Relaxed structures from a DFT study of interstitial Co in PbZrO3 (Pbam)

They can include metastable forms and reference structures, such as a clean host or a free molecule. Learned potentials proposed many of the starting structures, and made any amorphous part.

A periodic cell (CoO48Pb16Zr16, charge +1, net moment 2 μB), relaxed in DD-RSH-CAM with forces of up to 0.12 eV/Å left:
81
Lattice="-5.9157 0 8.2202 5.9157 0 8.2202 0 11.8259 0" pbc="T T T"
O 0.054 0.058 1.913
O 0.079 2.956 1.931
Zr 1.421 4.513 2.046
Zr -1.386 7.351 2.022
O -0.226 9.038 2.066
O -0.001 5.934 2.151
Pb -1.78 4.285 3.919
O -1.278 1.64 4.129
O 1.628 4.177 4.143
O -1.64 7.692 4.1
Pb -1.124 10.035 4.109
O 1.249 10.231 4.106
Pb 1.865 7.419 4.178
Pb 1.36 1.721 4.628
O 2.992 5.918 5.823
O -2.909 5.883 5.965
Zr -1.512 1.39 6.119
O 3.176 3.107 6.126
O 0.093 6.033 6.114
Zr -1.43 7.323 6.149
Zr -4.379 10.309 6.105
Zr 1.535 10.36 6.144
O -3.051 0.055 6.229
Zr 4.349 1.385 6.151
Zr 1.402 4.56 6.212
O -3.142 8.746 6.243
O 2.71 8.679 6.197
O -0.239 9.035 6.176
O 3.025 11.717 6.173
O 0.014 0.018 6.323
O -2.884 2.965 6.348
O 0.08 2.972 6.286
Pb -4.528 1.516 7.5
Pb -1.848 4.074 8.148
Pb 4.843 10.295 8.12
Pb 1.083 1.602 8.229
O -1.276 1.653 8.223
O 4.428 1.684 8.195
O 1.771 4.409 8.226
O -4.21 4.543 8.208
O -1.698 7.439 8.217
O 4.205 7.457 8.213
Pb -4.065 7.661 8.204
Pb 1.8 7.708 8.223
O -4.647 10.107 8.203
Pb -1.101 10.146 8.228
O 1.308 10.101 8.219
Pb 4.231 4.01 8.258
O 0.017 11.82 10.092
O -3.012 0.034 10.235
Co -4.422 1.52 10.195
O -2.887 2.953 10.164
Zr 1.438 4.519 10.239
O -3.147 8.739 10.197
O 2.97 0.004 10.276
Zr -1.487 1.397 10.284
Zr 4.419 1.404 10.275
O 0.221 2.834 10.256
O 3.19 3.13 10.288
Zr -1.423 7.29 10.261
O 2.708 8.697 10.255
O -0.236 9.008 10.256
Zr -4.401 10.318 10.27
Zr 1.561 10.432 10.276
O 0.091 5.986 10.352
O -2.938 5.9 10.552
O 2.983 5.929 10.579
Pb 1.86 7.448 12.12
Pb 1.158 1.838 12.209
Pb -1.159 10.024 12.23
O -1.25 1.553 12.316
O 1.675 4.168 12.322
O -1.637 7.696 12.321
O 1.241 10.231 12.308
Pb -1.887 4.37 12.468
O -0.023 5.927 14.28
O 0.205 2.836 14.351
Zr 1.442 4.59 14.375
Zr -1.412 7.355 14.394
O -0.248 9.059 14.387
O 0.034 0.034 14.592

A periodic cell (CoO48Pb16Zr16, charge -1, net moment 2 μB), relaxed in DD-RSH-CAM:
81
Lattice="-5.9157 0 8.2202 5.9157 0 8.2202 0 11.8259 0" pbc="T T T"
O 0.185 2.876 1.851
O 0.026 11.799 1.939
Zr 1.439 4.508 2.013
Zr -1.387 7.366 2.015
O -0.164 8.999 2.096
Zr -1.511 1.499 2.23
O 0.03 5.927 2.165
O -2.324 1.447 4.099
Pb 0.989 1.749 4.088
O 1.608 4.076 4.098
Pb -1.861 4.527 4.095
Pb 1.897 7.421 4.104
O -1.644 7.699 4.097
Pb -1.073 10.028 4.11
O 1.45 10.29 4.095
O 2.997 5.877 5.749
O -2.913 5.894 5.757
Zr -1.499 1.496 5.963
O 0.029 5.921 6.032
O -0.15 8.983 6.077
Zr 4.408 1.465 6.165
Zr 1.436 4.496 6.187
Zr -1.374 7.367 6.184
O -3.109 8.712 6.246
Zr -4.364 10.436 6.173
Zr 1.575 10.371 6.175
O 3.076 11.74 6.249
O 0.016 11.788 6.234
O 2.778 8.68 6.259
O -2.794 11.696 6.343
O 0.181 2.879 6.361
O -2.75 3.084 6.35
O 3.176 3.095 6.356
Pb -1.296 10.724 7.984
O -1.255 1.389 8.171
O 4.656 1.419 8.246
Pb -4.815 1.602 8.222
Pb 1.105 1.608 8.225
Pb -1.789 4.168 8.171
Pb 4.128 4.162 8.246
O -4.146 4.625 8.197
O 1.774 4.62 8.22
O 4.214 7.242 8.205
O -1.705 7.251 8.208
Pb -4.097 7.747 8.181
Pb 1.82 7.753 8.235
O -4.549 10.141 8.205
O 1.355 10.147 8.207
Pb 4.621 10.669 8.478
O -2.745 3.089 10.046
O 0.19 2.868 10.091
O 3.159 3.08 10.067
O 2.824 8.733 10.135
O 3.127 11.692 10.072
O 0.131 0.071 10.181
Zr -1.387 7.351 10.234
O -3.14 8.678 10.159
Zr -4.335 10.365 10.244
Zr 1.55 10.427 10.247
O -2.828 11.73 10.151
Zr -1.509 1.475 10.261
Zr 1.422 4.496 10.259
O 0.004 5.897 10.405
O -0.104 8.93 10.413
O -2.92 5.878 10.663
O 3.006 5.89 10.652
Co -2.902 0.075 12.311
O -1.338 1.561 12.319
Pb 1.245 1.637 12.329
O 1.675 4.071 12.317
Pb -1.884 4.428 12.329
O -1.669 7.677 12.318
Pb -0.967 9.921 12.322
O 1.42 10.307 12.318
Pb 1.899 7.487 12.366
O 0.013 5.9 14.222
O -0.101 8.921 14.218
O 0.128 0.07 14.448
Zr 1.422 4.483 14.381
Zr -1.389 7.347 14.405
O 0.195 2.866 14.532

A periodic cell (CoO48Pb16Zr16, charge +2, net moment 3 μB), relaxed in DD-RSH-CAM with forces of up to 0.11 eV/Å left:
81
Lattice="-5.9157 0 8.2202 5.9157 0 8.2202 0 11.8259 0" pbc="T T T"
O 0.1 0.116 2.017
O 0.122 2.942 2.017
Zr -1.406 7.361 2.04
O -0.257 9.077 2.04
Zr 1.398 4.55 2.065
O 0.004 5.964 2.137
Pb -1.767 4.246 3.947
O 1.651 4.317 4.125
Pb 1.88 7.407 4.143
O -1.625 7.709 4.109
Pb -1.141 10.055 4.131
O 1.23 10.168 4.106
O -1.369 1.673 4.154
Pb 1.196 1.566 4.738
O 2.998 5.918 5.897
O -2.94 5.939 5.953
O 0.046 0.098 6.121
O 2.847 0.052 6.056
Zr 4.327 1.381 6.139
O 3.126 3.057 6.077
O 0.06 5.993 6.149
Zr -4.397 10.293 6.123
Zr -1.586 1.399 6.165
O 0.207 2.857 6.23
Zr 1.418 4.558 6.196
Zr -1.417 7.326 6.158
O 2.746 8.721 6.198
O -3.142 8.759 6.243
O -0.241 9.059 6.193
Zr 1.512 10.32 6.152
O -3.105 0.084 6.273
O -2.849 3.009 6.376
Pb -4.641 1.47 7.547
O -1.255 1.647 8.233
O 4.46 1.682 8.198
Pb -1.879 4.087 8.239
O 1.773 4.372 8.23
O -4.189 4.562 8.225
O -1.682 7.489 8.225
O 4.223 7.499 8.221
Pb -4.051 7.625 8.221
Pb 1.82 7.701 8.235
O -4.672 10.136 8.221
O 1.286 10.134 8.221
Pb 4.82 10.18 8.161
Pb 1.111 1.625 8.345
Pb 4.196 4.018 8.252
Pb -1.127 10.074 8.311
O 0.029 0.004 10.115
Co -4.375 1.545 10.224
O -2.886 2.946 10.198
O -3.139 8.746 10.214
O 2.713 8.703 10.244
O -0.241 9.025 10.248
O -3.015 0.046 10.275
O 2.969 0.01 10.278
Zr -1.462 1.372 10.306
Zr 4.411 1.4 10.293
O 0.246 2.821 10.255
O 3.218 3.139 10.277
Zr 1.459 4.527 10.25
O 0.097 5.975 10.339
Zr -1.401 7.281 10.273
Zr -4.404 10.306 10.287
Zr 1.57 10.415 10.297
O -2.925 5.916 10.496
O 2.989 5.931 10.576
Pb 1.882 7.418 12.214
O -1.221 1.584 12.322
Pb 1.178 1.823 12.252
O 1.696 4.157 12.329
O -1.622 7.676 12.328
Pb -1.155 10.007 12.266
O 1.231 10.226 12.321
Pb -1.91 4.308 12.438
O 0.004 5.922 14.296
O 0.225 2.823 14.374
Zr 1.463 4.573 14.39
Zr -1.403 7.319 14.402
O -0.243 9.048 14.4
O -0.005 0.03 14.579

A periodic cell (CoO48Pb16Zr16, charge +4, net moment 3 μB), relaxed in DD-RSH-CAM with forces of up to 0.16 eV/Å left:
81
Lattice="-5.9157 0 8.2202 5.9157 0 8.2202 0 11.8259 0" pbc="T T T"
O -0.245 9.123 1.914
O 0.281 2.825 1.965
Zr -1.385 7.35 2.044
Zr 1.45 4.573 2.096
O 0.03 5.956 2.098
O 0.249 0.29 2.16
Pb -1.817 4.293 4.093
O 1.665 4.28 4.143
O -1.587 7.737 4.098
O 1.213 10.148 4.093
O -1.37 1.695 4.166
Pb 1.909 7.449 4.233
Pb -1.15 10.066 4.187
Pb 1.104 1.52 4.748
O -2.931 5.917 5.924
O 2.993 5.935 5.885
O -0.033 0.062 6.097
O 2.777 0.081 6.054
Zr 4.259 1.377 6.082
O 0.018 5.949 6.146
Zr -1.432 7.336 6.15
Zr -1.65 1.418 6.208
O 3.178 3.106 6.213
Zr -4.445 4.527 6.186
Zr 1.416 4.553 6.189
O 2.748 8.724 6.213
O -0.236 9.042 6.231
Zr 1.498 10.314 6.165
O -3.22 0.157 6.273
O 0.212 2.854 6.316
O -2.731 3.139 6.335
O -3.097 8.783 6.355
Pb -4.893 1.133 7.553
Pb -1.805 4.283 8.115
Pb 4.722 10.148 8.137
O -1.235 1.544 8.233
O 4.663 1.504 8.172
Pb 4.171 4.079 8.204
O 1.802 4.481 8.234
O -4.092 4.733 8.23
O -1.721 7.237 8.229
Pb -4.035 7.415 8.221
O 4.176 7.422 8.223
Pb 1.819 7.629 8.242
O 1.272 10.238 8.222
O -4.769 10.625 8.204
Pb 1.1 1.646 8.266
Pb -1.119 10.155 8.295
O -3.112 8.809 10.125
Co -4.35 1.548 10.231
O -3.036 2.824 10.151
O 0.226 2.829 10.208
O 3.239 3.108 10.188
O 2.706 8.688 10.222
O -0.223 9.001 10.206
O -3.107 0.186 10.288
Zr -1.422 1.431 10.287
Zr 4.387 1.433 10.317
Zr 1.472 4.508 10.256
Zr -1.381 7.289 10.278
Zr -4.428 10.288 10.269
Zr 1.59 10.415 10.271
O -0.05 11.76 10.272
O 3.029 11.802 10.289
O 0.143 5.997 10.401
O -2.876 5.871 10.542
O 3.003 5.934 10.592
Pb 1.834 7.396 12.099
Pb -1.121 10.089 12.166
O -1.258 1.699 12.318
Pb 1.164 1.763 12.274
O 1.707 4.113 12.336
O -1.605 7.695 12.34
O 1.249 10.137 12.312
Pb -1.873 4.407 12.495
O -0.027 5.848 14.304
Zr 1.496 10.216 14.326
O -0.093 11.806 14.329
O 0.322 2.736 14.427
Zr -1.373 7.318 14.404
O -0.163 8.982 14.549

A periodic cell (CoO48Pb16Zr16, charge +5, net moment 4 μB), relaxed in DD-RSH-CAM with forces of up to 0.13 eV/Å left:
81
Lattice="-5.9157 0 8.2202 5.9157 0 8.2202 0 11.8259 0" pbc="T T T"
O 0.316 2.807 1.939
O -0.248 9.143 1.897
Zr -1.391 7.361 2.037
Zr 1.478 4.639 2.093
O 0.037 5.967 2.102
O 0.277 0.317 2.178
O -1.365 1.709 4.144
Pb -1.82 4.295 4.12
O 1.667 4.285 4.127
O -1.585 7.753 4.092
O 1.225 10.146 4.08
Pb 1.927 7.481 4.207
Pb -1.142 10.098 4.194
Pb 1.111 1.509 4.755
O -2.933 5.929 5.932
O 2.99 5.943 5.881
O -0.041 0.054 6.056
O 2.787 0.095 6.058
Zr 4.272 1.394 6.081
Zr -1.423 7.361 6.136
Zr -1.642 1.438 6.208
O 3.195 3.122 6.241
Zr -4.451 4.521 6.184
Zr 1.422 4.555 6.169
O -0.031 5.902 6.161
O 2.774 8.742 6.226
O -0.224 9.053 6.242
Zr 1.513 10.316 6.162
O -3.216 0.172 6.252
O 0.236 2.841 6.329
O -2.696 3.174 6.305
O -3.077 8.795 6.364
Pb -4.886 1.122 7.547
Pb -1.754 4.429 8.028
Pb 4.701 10.171 8.119
O 4.716 1.415 8.177
O -1.217 1.45 8.227
Pb 1.131 1.608 8.234
Pb 4.146 4.179 8.195
O 1.827 4.563 8.227
O -4.076 4.748 8.229
O -1.728 7.193 8.223
Pb -4.036 7.416 8.174
O 4.185 7.357 8.213
Pb 1.838 7.563 8.239
O 1.252 10.348 8.214
O -4.778 10.656 8.2
Pb -1.108 10.197 8.258
O -3.068 2.789 10.141
O 3.237 3.103 10.144
O -3.111 8.803 10.117
Co -4.342 1.559 10.245
O 0.221 2.838 10.178
O 2.72 8.692 10.178
O -0.213 9.018 10.181
O -3.127 0.225 10.28
Zr 4.344 1.44 10.307
Zr -1.348 1.453 10.275
Zr 1.472 4.507 10.259
Zr -1.362 7.314 10.265
Zr -4.432 10.251 10.257
Zr 1.595 10.392 10.26
O -0.043 11.769 10.346
O 3.039 11.792 10.291
O 0.144 6.002 10.389
O -2.868 5.886 10.546
O 3.002 5.945 10.575
Pb 1.839 7.38 12.111
Pb -1.107 10.113 12.165
O -1.264 1.73 12.316
Pb 1.169 1.736 12.309
O 1.707 4.128 12.327
O -1.606 7.706 12.327
O 1.268 10.121 12.306
Pb -1.841 4.434 12.519
O -0.037 5.839 14.277
Zr 1.502 10.217 14.311
O -0.071 11.813 14.274
O 0.335 2.734 14.436
Zr -1.368 7.333 14.395
O -0.15 8.986 14.548

A periodic cell (CoO48Pb16Zr16, charge +5, net moment 2 μB), relaxed in DD-RSH-CAM with forces of up to 0.13 eV/Å left:
81
Lattice="-5.9157 0 8.2202 5.9157 0 8.2202 0 11.8259 0" pbc="T T T"
O 0.233 2.862 1.933
O -0.238 9.138 1.887
Zr -1.379 7.359 2.039
Zr 1.474 4.62 2.089
O 0.037 5.96 2.099
O 0.26 0.326 2.153
O -1.368 1.706 4.147
Pb -1.813 4.298 4.118
O 1.683 4.276 4.127
O -1.583 7.748 4.089
O 1.224 10.151 4.074
Pb 1.928 7.474 4.217
Pb -1.138 10.087 4.185
Pb 1.078 1.515 4.688
O -2.943 5.951 5.935
O 2.987 5.957 5.881
O -0.043 0.066 6.007
O 2.746 0.143 6.001
Zr 4.258 1.397 6.072
O -0.024 5.9 6.147
Zr -1.415 7.362 6.133
Zr -1.644 1.442 6.216
O 3.226 3.141 6.231
Zr -4.431 4.521 6.193
Zr 1.436 4.554 6.167
O 2.784 8.76 6.219
O -0.207 9.046 6.228
Zr 1.51 10.326 6.159
O -3.263 0.23 6.321
O 0.271 2.815 6.285
O -2.659 3.197 6.303
O -3.065 8.822 6.368
Pb -4.935 1.079 7.609
Pb -1.743 4.416 8.052
Pb 4.687 10.127 8.148
O 4.7 1.412 8.17
O -1.205 1.479 8.222
Pb 1.13 1.633 8.239
Pb 4.154 4.179 8.205
O 1.812 4.533 8.224
O -4.053 4.753 8.23
O -1.713 7.205 8.217
Pb -4.033 7.419 8.176
O 4.185 7.372 8.213
Pb 1.841 7.579 8.234
O 1.257 10.342 8.204
O -4.789 10.688 8.206
Pb -1.116 10.184 8.275
O -3.107 2.767 10.13
O -3.099 8.8 10.11
Co -4.365 1.536 10.213
O 0.213 2.833 10.18
O 3.221 3.108 10.151
O 2.719 8.692 10.179
O -0.215 9.018 10.182
O -3.077 0.143 10.291
Zr -1.39 1.417 10.277
Zr 4.332 1.449 10.309
Zr 1.463 4.495 10.261
Zr -1.366 7.304 10.267
Zr -4.394 10.267 10.268
Zr 1.592 10.399 10.256
O -0.048 11.765 10.334
O 3.028 11.795 10.294
O 0.149 6.004 10.395
O -2.86 5.877 10.547
O 3.004 5.941 10.576
Pb 1.84 7.376 12.094
Pb -1.112 10.111 12.147
O -1.242 1.743 12.321
Pb 1.168 1.728 12.312
O 1.696 4.12 12.34
O -1.592 7.703 12.334
O 1.27 10.14 12.309
Pb -1.829 4.43 12.51
O -0.042 5.818 14.297
Zr 1.499 10.225 14.308
O -0.084 11.82 14.303
Zr -1.355 7.332 14.395
O 0.4 2.694 14.51
O -0.123 8.976 14.575

A periodic cell (CoO48Pb16Zr16, charge -2, atomic moments summing to 1 μB), relaxed in r2SCAN with forces of up to 0.11 eV/Å left:
81
Lattice="-5.9157 0 8.2202 5.9157 0 8.2202 0 11.8259 0" pbc="T T T"
O 0.114 2.964 1.775
O -0.211 9.074 1.949
Zr -1.397 7.369 2.048
Zr 1.454 4.463 2.054
O 0.22 0.179 2.197
O 0.128 6.022 2.225
Co -2.738 0.211 4.12
O -1.405 1.754 4.123
O 1.674 4.039 4.119
Pb -1.797 4.466 4.143
Pb 1.836 7.431 4.086
O -1.56 7.701 4.118
Pb -1.046 10.058 4.134
O 1.491 10.202 4.121
Pb 1.317 1.451 4.16
O 3.034 5.873 5.735
O -2.83 5.834 5.833
O 0.156 0.116 6.044
O 0.086 5.973 6.011
O -2.79 11.713 6.136
Zr -1.483 1.479 6.203
Zr -4.46 4.447 6.21
Zr 1.455 4.469 6.193
Zr -1.394 7.37 6.192
Zr 1.575 10.397 6.244
O -3.173 8.668 6.263
O -0.174 9.041 6.277
O 3.037 11.791 6.278
O 2.772 8.704 6.386
O 0.16 2.914 6.454
O -2.797 3.054 6.51
O 3.131 3.086 6.489
Pb 4.738 10.443 8.133
O -4.661 10.567 8.15
O 4.753 1.177 8.185
Pb 1.242 1.454 8.168
Pb -1.716 4.31 8.234
Pb 4.211 4.301 8.235
O -4.116 4.884 8.239
O 1.785 4.874 8.227
O -1.767 7.125 8.226
O 4.133 7.114 8.239
Pb -4.196 7.543 8.156
O -1.157 1.174 8.28
Pb -4.69 1.468 8.306
Pb 1.737 7.527 8.29
Pb -1.203 10.452 8.298
O 1.241 10.571 8.323
O 3.092 3.029 9.938
O -2.824 3.053 9.943
O 0.105 2.946 9.999
O -3.192 8.662 10.106
O -0.262 9.052 10.073
O 2.703 8.642 10.202
Zr -4.346 10.402 10.224
O -2.789 11.692 10.182
Zr 4.435 1.48 10.264
Zr 1.463 4.443 10.264
Zr -1.398 7.392 10.259
O 3.169 11.679 10.325
Zr -1.481 1.498 10.386
O 0.117 6.011 10.446
Zr 1.571 10.387 10.469
O 0.033 0.011 10.62
O 3.102 5.818 10.635
O -2.858 5.86 10.732
Pb 1.019 1.538 12.35
O -2.207 1.597 12.329
O 1.713 4.125 12.345
Pb 1.75 7.334 12.331
O -1.617 7.78 12.341
O 0.968 9.652 12.339
Pb -1.295 10.233 12.278
Pb -1.814 4.475 12.363
O -0.008 11.792 14.086
O 0.076 5.967 14.239
Zr 1.564 10.378 14.21
Zr -1.471 1.496 14.288
Zr -1.4 7.401 14.416
O 0.13 2.933 14.732
O -0.18 8.978 14.655
